Calculated properties

GGA-PBEsol gives Ni2Se4Si (No. 227) a volume of 18.4 Å³ per atom.
r²SCAN gives anatase-type tin(IV) oxide a volume of 13.7 Å³ per atom. Measurements on SnO2 (P42/mnm) find a volume of 11.91 Å³/atom (diffraction).
r²SCAN predicts that Cd2InNaS4 (No. 42) has a volume of 26.0 Å³ per atom.
PET-OMat-S (machine-learned potential) gives Au5Zn4Sn (P4/mmm) a volume of 17.5 Å³ per atom.